InAl2P3 (Cc), S substituting for P (site 3 of 3), 1 in 24 / DFT-LDA / calculated widest DOS gap near the Fermi level EF: 1.502 eV / calculated ε(lowest unoccupied) − ε(highest occupied): 0.000 eV
orthorhombic CuGeO3 (Pmma), F substituting for O (3-fold site), 1 in 18 / HSE06+D3(BJ) (remark: not the ground state) / calculated widest DOS gap near the Fermi level EF: 1.621 eV / calculated ε(lowest unoccupied) − ε(highest occupied): 0.217 eV / net spin magnetisation per cell: 5 μB / largest local spin magnetic moment μ_spin: 0.773 μB [experiment: undoped CuGeO3 (orthorhombic chain germanate, Pmma): band gap 3.5 eV (optical absorption)]
Rb4TlF5 (#79) / DSH / calculated widest DOS gap near the Fermi level EF: 8.171 eV / calculated ε(lowest unoccupied) − ε(highest occupied): 8.171 eV
ordered CdS0.6Se0.4 (#8), As-on-S substitution (As_S) (site 1 of 2), 1 in 9 / HSE06 hybrid DFT / calculated widest DOS gap near the Fermi level EF: 1.337 eV / calculated ε(lowest unoccupied) − ε(highest occupied): 0.000 eV
nickel pyrovanadate (#12) / r2SCAN+rVV10 / calculated widest DOS gap near the Fermi level EF: 1.438 eV / calculated ε(lowest unoccupied) − ε(highest occupied): 1.438 eV
lithium oxide (#225), Sb-on-Li substitution (Sb_Li), 1 in 16 / B3LYP / calculated widest DOS gap near the Fermi level EF: 2.868 eV / calculated ε(lowest unoccupied) − ε(highest occupied): 2.868 eV [experiment: undoped Li2O (Fm-3m): band gap 8.0 eV]
gallium(III) sulfide (#109), Ge-on-Ga substitution (Ge_Ga), 25% Ge / AM05 / calculated widest DOS gap near the Fermi level EF: 0.772 eV / calculated ε(lowest unoccupied) − ε(highest occupied): 0.000 eV [experiment: undoped Ga2S3 (Cc): band gap 3.2 eV]
NaCaClBr2 (#63), Te-on-Br substitution (Te_Br), 1 in 12 / HSE06 hybrid DFT / calculated widest DOS gap near the Fermi level EF: 2.369 eV / calculated ε(lowest unoccupied) − ε(highest occupied): 2.035 eV / net spin magnetisation per cell: 1 μB / largest local spin magnetic moment μ_spin: 0.644 μB
MgCd2ZnO4 (#8) / MN15 / calculated widest DOS gap near the Fermi level EF: 3.562 eV / calculated ε(lowest unoccupied) − ε(highest occupied): 3.562 eV
ScGaAl4N6 (#156), P-on-N substitution (P_N) (site 2 of 6), 1 in 24 / B1WC / calculated widest DOS gap near the Fermi level EF: 3.118 eV / calculated ε(lowest unoccupied) − ε(highest occupied): 3.118 eV
Sr2SnO2S2 (#12), Br-on-S substitution (Br_S), 1 in 8 / HSE06 hybrid DFT / calculated widest DOS gap near the Fermi level EF: 2.963 eV / calculated ε(lowest unoccupied) − ε(highest occupied): 0.000 eV
Ga5Al3TeSe7 (P3m1), P substituting for Se (site 3 of 7), 1 in 21 / r2SCAN+D3(BJ)-ATM / calculated widest DOS gap near the Fermi level EF: 0.959 eV / calculated ε(lowest unoccupied) − ε(highest occupied): 0.000 eV